DFT results

NbTiMo2Si8 (space group Pm)
functional: DFT (r2SCAN)
mean atomic volume: 14 Å^3/atom

YScInN3 (space group I4mm)
functional: DFT (PBE)
harmonic average of the effective mass of holes over crystal directions: 0.374 m0
arithmetic mean of the Voigt and Reuss shear moduli: 100.8 GPa
Hill Young's modulus EH: 250.5 GPa
elastic modulus C11: 322.8 GPa
elastic modulus C12: 61.32 GPa

Sr2ZrTiO6 (space group P4/mbm)
functional: MACE-MPA-0 (machine-learned potential)
ω_max(Γ) of the simulation cell: 794.8 cm-1
total energy with respect to the I4/m-ordered phase: -0.475 meV per atom

Sn2Ag3Au3 (space group Amm2, orthorhombic)
functional: MACE-MPA-0 (machine-learned potential)
mean atomic volume: 20 Å^3/atom

wurtzite AlAs, +3% biaxial strain parallel to (0001)
functional: DFT (LDA)
mean atomic volume: 24 Å^3/atom
measured: unstrained AlAs (F-43m): volume 22.67 Å³/atom (diffraction)

AlGa2In2Sb5 (space group R3m, rhombohedral), under biaxial strain of +1.5% in the (0001) plane, other dimensions fixed
functional: MACE-MPA-0+D3(BJ) (machine-learned potential)
strain-induced change in total energy: 5.024 meV per atom
mean in-plane normal stress in the tension-positive convention: 1.669 GPa

GeSSe (space group Cc), -3% uniaxial strain along [001]
functional: DFT (PBE)
mean atomic volume: 27 Å^3/atom

monoclinic NbAlO4 (space group C2/m, monoclinic), uniaxial [100] strain of -0.5%
functional: DFT (PBE)
remark: doubtful
average electron effective mass: 1.38 m0

HfZrSr2O6 (space group P4/mmm, tetragonal), using the Sr2ZrTiO6 cell parameters
functional: PW91
average electron effective mass: 0.48 m0

AlInO3 (space group C2/m, monoclinic), under 2 GPa
functional: DFT (PBE)
average electron effective mass: 0.29 m0

BiCuLi (space group F-43m, cubic)
functional: PET-OMat-S (machine-learned potential)
remark: without LO-TO splitting
highest optical phonon frequency at Γ: 262 cm-1

PdTe2 (space group P-3m1, trigonal)
functional: PET-MAD-S 1.6 (machine-learned potential)
mean atomic volume: 25 Å^3/atom
measured: volume 23.90 Å³/atom (113 K, diffraction)

SnGaMn6 (space group P-6m2, hexagonal), uniaxial [0001] strain of +1.6%
functional: DFT (PBEsol)
mean ε_trans: -0.304 %

WZrSi2O8 (space group Pm)
functional: DFT (r2SCAN)
electronic density of states near the Fermi level (within about 0.4 eV): 0.209 states/eV per atom

CrPSe4, 2D sheet, using the CrPS4 cell parameters
functional: DFT (PBE)
electron affinity: 4.8 eV

Mo2W2SSe7 (space group Cm, monoclinic)
functional: DFT (PBEsol)
remark: doubtful
average electron effective mass: 0.47 m0

CaLiP (space group P-62m, hexagonal)
functional: DFT (r2SCAN)
mean atomic volume: 19 Å^3/atom

ZrHfN2 (space group P-6m2, hexagonal), +0.8% biaxial strain parallel to (0001)
functional: DFT (PBE)
lattice parameter a: 3.197 angstrom
c-axis length: 5.451 angstrom
theoretical density: 10.25 g/cm^3
mean nearest-neighbour distance: 2.288 angstrom
minimum first-shell coordination distance d_min of Hf: 2.281 angstrom
maximum distance from Hf to its first-shell neighbors: 2.281 angstrom

Al3Ni2Co (space group C2/m, monoclinic)
functional: revPBE
electronic density of states near the Fermi level (within about 0.4 eV): 0.595 states/eV per atom

beta-Si3N4, uniaxial [0001] strain of +2.4%
functional: DFT (PBE)
calculated direct band gap: 4.075 eV
measured: unstrained Si3N4 (cubic spinel, Fd-3m): band gap 4.8 eV (powder, soft X-ray absorption and emission spectroscopy)

normal spinel Ga2MnO4
functional: DFT (LDA)
total magnetic moment per atom: 0.0 μB per atom

Ca4SbNbS8 (space group C2/m)
functional: r2SCAN+SOC
electronic density of states near the Fermi level (within about 0.4 eV): 0.183 states/eV per atom

Al3InCd2O8 (space group Cm, monoclinic)
functional: DFT (PBE)
remark: doubtful: it includes the strain energy of another functional's geometry
heat of formation: -2.0 eV per atom

Al3CuNi3Pt (space group P4mm, tetragonal)
functional: DFT (PBE)
lattice parameter a: 2.914 angstrom
c-axis length: 11.81 angstrom
theoretical density: 8.538 g/cm^3
mean nearest-neighbour distance: 2.506 angstrom